crystal & symmetry & system & theory & V/N [Å³ per atom] & experiment \\
\hline
B₂NP & No. 160 & - & DFT (r2SCAN) & 8.8 & - \\
lithium bismuthide & No. 194 & uniaxial strain ε = +1.6% along [112̄0] & vdW-DF-C09 & 21.5 & - \\
MgPb₂TeO₆ & No. 123 & P4/mmm ordering, 33% unlike pairs & DFT-PBE & 13.5 & MgPb2TeO6 (Fm-3m): volume 12.79 Å³/atom (diffraction) \\
ordered Ga₀.₇₅Al₀.₂₅N & No. 6 & - & DFT-PBEsol & 11.2 & - \\
ZnSnO₂ & No. 74 & - & PBE+D3(BJ) & 16.8 & - \\
PbLa₂Cu₂O₆ & No. 139 & - & PBE+D3 & 13.6 & - \\
Bi₃TiAl₂O₉ & No. 123 & - & DFT-PBEsol & 11.2 & - \\
TiTaW₂Mo₄ & No. 123 & biaxially strained by +1.5% in the (001) plane & DFT-PBEsol & 15.9 & - \\
ordered Ga₀.₇₅Al₀.₂₅As₀.₂₅P₀.₅Sb₀.₂₅ & No. 6 & - & DFT-PBEsol & 22.7 & - \\
La₄HfZr₂O₁₂ & No. 148 & - & DFT-PBEsol & 13.4 & - \\
B20 cobalt monogermanide & No. 198 & under 20 GPa pressure & DFT (LDA) & 10.6 & - \\
Sn4S2SeTe & Pmmm & - & SevenNet-0 (machine-learned potential) & 27.7 & - \\
K2TaNbO6 & P4/mmm & at 5 GPa & DFT (LDA) & 12.1 & - \\
MnP-type IrSi & Pnma & - & DFT-PBEsol & 14.1 & volume 13.99 Å³/atom (diffraction) \\
Ta₃Al₃C₅ & No. 194 & - & DFT-PBEsol & 11.0 & - \\
alpha-Si3N4 & P31c & -0.8% uniaxial strain along [0001] & DFT-PBEsol & 10.5 & unstrained Si3N4 (P31c): volume 10.49 Å³/atom (diffraction) \\
BaPbSn₂O₆ & No. 123 & under 10 GPa pressure & DFT-PBEsol & 13.1 & - \\
FeNi₂ & No. 139 & - & DFT (r2SCAN) & 10.9 & - \\
CaPd5 & P6/mmm & - & PET-OMAD-S (machine-learned potential) & 17.5 & volume 16.15 Å³/atom (diffraction) \\
IrCoSi₄ & No. 123 & - & DFT (r2SCAN) & 13.8 & - \\
Ti₈CN₃ & No. 10 & uniaxial strain ε = +3% along [010] & DFT (r2SCAN) & 12.7 & - \\
SrCaHf2O6 & P4/mmm & - & DFT (r2SCAN) & 13.8 & - \\
Ag₂CuSb & No. 31 & - & DFT (r2SCAN) & 18.0 & - \\
B2 MgAu & No. 221 & under 12 GPa pressure & MACE-MPA-0 (machine-learned potential) & 16.0 & MgAu (Pm-3m) at ambient pressure: volume 17.48 Å³/atom (diffraction) \\